Within PBEsol, monoclinic ordered Sr₀.₅Ca₀.₅Mg₂Sb₂ [P2/m, No. 10] is found to have a bulk modulus of 42 GPa.

Within PBE, rocksalt TiN is found to have a bulk modulus of 279 GPa. Measurements on TiN (Fm-3m) find a bulk modulus of 277 GPa.

Within MACE-MPA-0 (machine-learned potential), tetragonal Ba₂SrZr₃O₉ [P4/mmm, No. 123] is found to have a bulk modulus of 152 GPa.

cubic ordered AlSb₀.₇₅P₀.₂₅ [P4̄3m, No. 215] was studied in r²SCAN+D3(BJ), where its bulk modulus equals 65 GPa.

Within SevenNet-l3i5 (machine-learned potential), hexagonal Ca₃TiCP₂ [P6̄m2, No. 187] is found to have a bulk modulus of 68 GPa.

Within PET-OMat-S (machine-learned potential), Cd7Pb [P4/mmm] is found to have a bulk modulus of 36 GPa.

MnCr2O4 [I41md] was studied in PET-OMat-S (machine-learned potential) (remark: doubtful), where its bulk modulus equals 163 GPa. In experiments on MnCr2O4 (Fd-3m), the bulk modulus is 199.2 GPa (powder, synchrotron XRD in diamond-anvil cell to 9 GPa).

LaMnAsBi [I4/mmm] was studied in PET-OMat-S (machine-learned potential), where its bulk modulus equals 60 GPa.

Within MACE-MPA-0 (machine-learned potential), rhombohedral MgB₂TiO₆ [R3̄, No. 148] is found to have a bulk modulus of 148 GPa.

trigonal In₂GaAl₃P₆ [P3m1, No. 156] (in the unit cell of In₂GaAl₃As₆) was studied in PET-OMat-S (machine-learned potential), where its bulk modulus equals 39 GPa.

Within PET-MAD-S 1.6 (machine-learned potential), orthorhombic CGeSi₄ [Imm2, No. 44] is found to have a bulk modulus of 111 GPa.

Within PBEsol, hexagonal PdSe [P6₃/mmc, No. 194] is found to have a bulk modulus of 132 GPa.

Within PET-OMat-S (machine-learned potential), Fe3Ni2 [Fmmm] is found to have a bulk modulus of 164 GPa. Experimentally, Fe0.60Ni0.40 (alloy, Fm-3m) has a bulk modulus of 129 GPa (paramagnetic-state modulus).

Within MACE-MPA-0 (machine-learned potential), TiNb3 [P2/m] is found to have a bulk modulus of 137 GPa.

trigonal ordered SnS₁.₇₅Se₀.₂₅ [P3m1, No. 156] was studied in SevenNet-l3i5+D3(BJ) (machine-learned potential), where its bulk modulus equals 33 GPa.

Within MACE-MPA-0+D3(BJ) (machine-learned potential), monoclinic Mg₂ScGa₃O₈ [Cm, No. 8] is found to have a bulk modulus of 162 GPa.

orthorhombic ordered Ba₀.₅Sr₀.₅Zr₀.₅Ti₀.₅O₃ [Pmmm, No. 47] was studied in MACE-MPA-0 (machine-learned potential), where its bulk modulus equals 157 GPa.

Within GFN1-xTB (tight binding), wurtzite InP [P6₃mc, No. 186] is found to have a bulk modulus of 68 GPa. Experimentally, InP (F-43m) has a bulk modulus of 72.5 GPa.

Within PET-MAD-S 1.6 (machine-learned potential), 2H-AlN is found to have a bulk modulus of 193 GPa. Measurements on AlN (P63mc) find a bulk modulus of 200 GPa.

hexagonal InCuSc₂O₄ [P6̄m2, No. 187] (in the unit cell of InCuGa₂O₄) was studied in r²SCAN, where its bulk modulus equals 232 GPa.

Within MACE-MPA-0 (machine-learned potential), tetragonal Sr₂PtO₂S₂ [I4/mmm, No. 139] is found to have a bulk modulus of 69 GPa.

tetragonal Co₂PtNi₉ [P4/mmm, No. 123] was studied in EAM (force field), where its bulk modulus equals 190 GPa.

Within PET-OMAD-S (machine-learned potential), cubic ZrC [Fm3̄m, No. 225] (in the unit cell of TaC) is found to have a bulk modulus of 416 GPa. Measurements on unstrained ZrC (cubic, Fm-3m) find a bulk modulus of 223 GPa (293 K, polycrystal average from single-crystal data).

Within SevenNet-0 (machine-learned potential), Pt8Ga2Te [P4/mmm] is found to have a bulk modulus of 163 GPa.